DFT results

When ordered Sn0.5Ge0.25Si0.25 (P-6m2) is calculated with r²SCAN, the unit-cell edge length a is 4.279 Å, the length of lattice vector c is 14.09 Å, the mass density is 5.027 g/cm³ and the mean NN distance is 2.566 Å.
We ran SCAN on TaN (tantalum nitride) (P6_3/mmc) (under 1.5 GPa) and found that its density of states N(E) averaged over approximately E_F ± 0.2 eV is 0.246 states/eV per atom and its mean carrier speed at the Fermi energy is 4.980 10⁵ m/s.
In the lab, Kr (fcc, Fm-3m) shows a bulk modulus of 3.4 GPa (0 K). When Kr (krypton) (P6_3/mmc) is calculated with HSE06+D3, the incompressibility is 2 GPa.
When Al1 Ga1 Np1 (P3m1) is calculated with HISS, the density of states N(E) averaged over approximately E_F ± 0.4 eV is 0.461 states/eV per atom, the spin polarization around the Fermi energy is 14.26 % and the maximum local spin moment is 3.796 μB.
When ZnTl2CdF6 (P4/mmm) (at 3 GPa) is calculated with mBEEF, the mean atomic volume is 15.7 Å3/atom.
Experiment gives HgTe (F-43m) at ambient pressure a volume of 33.70 Å³/atom (diffraction). We ran optB86b-vdW on HgTe (mercury telluride) (P6_3/mmc) (under 1 GPa) and found that its mean atomic volume is 33.9 Å3/atom.
We ran PBEsol on Pd3 Ti1 (Pmmn) and found that its theoretical band gap E_g is 0.00 eV.
When AmO2 (americium dioxide) (Fm-3m) (+0.75% isotropic strain within the (001) plane) is calculated with PBEsol, the maximum local spin moment is 4.757 μB, the strain energy is 1.775 meV atom⁻¹ and the average of the two in-plane principal stresses (tension taken as positive) is 2.904 GPa.
When KAuCl4 (potassium tetrachloroaurate) (P2_1/c) (uniaxial strain ε = +1.6% along [010]) is calculated with PBEsol, the average electron effective mass is 0.89 m_0.
When Ag3 Cu3 Ga2 (Pmmm) is calculated with PBEsol, the lowest Γ-point phonon frequency excluding acoustic modes (imaginary reported as negative) is 58.27 cm^-1.
When Al3 Ga5 S3 Se5 (P3m1) (under 4.5 GPa) is calculated with rev-vdW-DF2, the orientationally averaged effective hole mass (harmonic average) is 0.356 m_0.
We ran PBEsol on Pb3SnSe2Te2 (P4/mmm) and found that its mean atomic volume is 30.5 Å3/atom.
We ran rev-vdW-DF2 on Bi2 In1 Te4 (R-3m) (R-3m site ordering, fraction of unlike pairs = 40%) and found that its density of states N(E) averaged over approximately E_F ± 0.4 eV is 0.331 states/eV per atom.
In the lab, unstrained Fe3Si (D0_3, Fm-3m) shows a saturation moment per atom of 1.15 μB (polycrystal, 300 K, MPMS magnetometry). We ran r²SCAN on gupeiite (triiron silicide) (uniaxial strain ε = +1.2% along [001]) and found that its net magnetization is 1.71 μB per atom.
We ran LDA on V2Fe (P-3m1) and found that its density of states N(E) averaged over approximately E_F ± 0.2 eV is 1.034 states/eV per atom and its mean carrier speed at the Fermi energy is 2.990 10⁵ m/s.
When Fe3Al (I4/mmm) (-3% biaxial strain in the (001) plane, other dimensions held) is calculated with PBEsol, the mean NN distance is 2.398 Å, the shortest Al nearest-neighbour distance is 2.394 Å and the longest Al–X distance (X = first-shell neighbor) is 2.410 Å.